Calculated properties

monoclinic titanium tin oxide Ti3SnO8 (P2) by G₀W₀@r2SCAN (with r2SCAN's spin-orbit coupling added) → calculated spin-orbit-corrected G0W0 minimum direct gap 4.37 eV, calculated ΔE_g (direct minus fundamental, SOC-corrected G0W0) 0.20 eV
tetragonal silver beryllium tin selenide Ag2BeSnSe4 (I-42m) by r²SCAN → total magnetic moment per atom 0.0 μ_B/atom
cubic manganese iron boride Mn3Fe20B6 (Fm-3m) by r²SCAN → total magnetic moment per atom 1.5 μ_B/atom
(010)-oriented orthorhombic zirconium tantalum carbide ZrTa2C2 surface (Immm) by r²SCAN → E_surf 2.3 J m⁻²
Sc3Te4 (R3m) by r2SCAN+rVV10 → compression modulus 34 GPa
alpha-Ti3SiC2 by rev-vdW-DF2 → heat of formation -0.9 eV per atom
cubic actinium boride AcB6 (Pm-3m) by r²SCAN → total magnetic moment per atom 0.0 μ_B/atom
tetragonal cadmium zinc selenide CdZn4Se5 (I-4m2) by r2SCAN+rVV10 → compression modulus 65 GPa
Ti5Mn7 (P-3m1), no spin by r²SCAN → compression modulus 215 GPa
orthorhombic strontium tin oxide SrSnO2 (Pmmn) by HSE06+D3 → maximum phonon frequency ω_max at Γ (HSE06, no NAC) 713 cm-1, absolute Raman efficiency of the dominant line above 50 cm⁻¹ at the HSE06 level 855.4 10⁻⁹ per cm and steradian, HSE06 area fraction of the strongest peak in the Raman spectrum 35 %, HSE06 Raman efficiency summed over all non-longitudinal modes above 50 cm⁻¹ 2475.6 10⁻⁹ per cm and steradian, wavenumber of the most intense Raman band calculated with HSE06 67 cm-1
pyrite-type GeN2 (Pa-3) by r²SCAN → r2SCAN Boltzmann-transport lattice thermal conductivity κ_l along the best-conducting direction at 300 K 77.24 W m-1 K-1
NaBeSb (P63/mmc) by r2SCAN+rVV10 → total magnetic moment per atom 0.0 μ_B/atom
orthorhombic magnesium cadmium sulfide Mg3CdS4 (Pmn2_1), temperature: 300 by r²SCAN → κ_ph ∥ c (300 K, BTE, r2SCAN) 9.70 W m-1 K-1
hexagonal Co2Al5 intermetallic (P6_3/mmc) by r²SCAN → mean atomic volume 13 Å³/atom [expt.: volume 13.67 Å³/atom (diffraction)]
monoclinic Na2ZnSiO4 (Pc), temperature: 600, bands: hse06, carriers: electrons, doping: 19 by strained cells' levels (r2SCAN, without spin-orbit coupling) → electron DP constant 3.0 eV
trigonal hafnium titanium telluride HfTi4Te10 (P-3m1) by r2SCAN+rVV10, for the best-conducting or the mean polarisation (remark: above a zero of ε1 at 0.47 eV that is too damped to count) → energy of the lowest-lying plasmon mode for the most conducting or the mean polarization 17.74 eV
(001)-oriented tetragonal zirconium molybdenum nitride Zr4MoN4 surface (I4/m) by r²SCAN → workfunction 2.9 eV
tetragonal MgGa2SiN4 (I-42m) by r²SCAN → r2SCAN Boltzmann-transport lattice thermal conductivity κ_l along the best-conducting direction at 300 K 89.00 W m-1 K-1, r2SCAN gain in phonon thermal conductivity at 300 K with all elements monoisotopic 6.9 %
orthorhombic scandium selenide Sc3Se4 (Cmmm) by phonons alone in r2SCAN, at 300 K → electron MFP at 300 K 9.2 nm, phonon-limited electrical resistivity at 300 K 28.57 μΩ-cm
BaSr2(PO4)2 (R3m) by r²SCAN → shear modulus of elasticity 35 GPa, elastic modulus (E) 93 GPa
(101)-oriented orthorhombic calcium nickel silicide Ca2Ni3Si5 surface (Ibam), treated as non-magnetic by r²SCAN → workfunction 3.9 eV
Fe8Si (I4/mmm), (301) surface by r²SCAN → workfunction 4.8 eV
monoclinic Cu2In2Te3S (C2) by HSE06 → total magnetic moment per atom 0.0 μ_B/atom
orthorhombic magnesium zinc oxide MgZn2O3 (Cmc2_1) by strained cells' stresses (r2SCAN) → longitudinal modulus M passed to AMSET 202 GPa
rhombohedral cerium holmium oxide Ce6HoO12 (R-3) by r²SCAN → shear modulus of elasticity 64 GPa, elastic modulus (E) 169 GPa
tetragonal Zn2SiTe4 (I-42m) by strained cells' stresses (r2SCAN) → longitudinal modulus M passed to AMSET 59 GPa
tetragonal ScZrPb intermetallic (P4/nmm) by r²SCAN → heat of formation -0.5 eV per atom
tetragonal AgGa3P2Se2 (P-4m2) by r²SCAN → volumetric mass density 4.96 g/cm^3, energy relative to competing phases 18 meV/atom, cohesive energy E_c 3.42 eV per atom
tetragonal Pd2Ag2Al intermetallic (I4/mmm) by r²SCAN → shear modulus of elasticity 47 GPa, elastic modulus (E) 127 GPa
cubic Mg2SiO4 (Fd-3m) by r²SCAN → compression modulus 192 GPa [expt.: bulk modulus 183 GPa (spinel)]
monoclinic strontium gallium arsenide SrGa2As2 (P2_1/c) by HSE06, on the structure from r2SCAN+rVV10 → optical dielectric constant ε_∞ calculated with HSE06 11.11
InHf3N2 (P-6m2) by r²SCAN → total magnetic moment per atom 0.0 μ_B/atom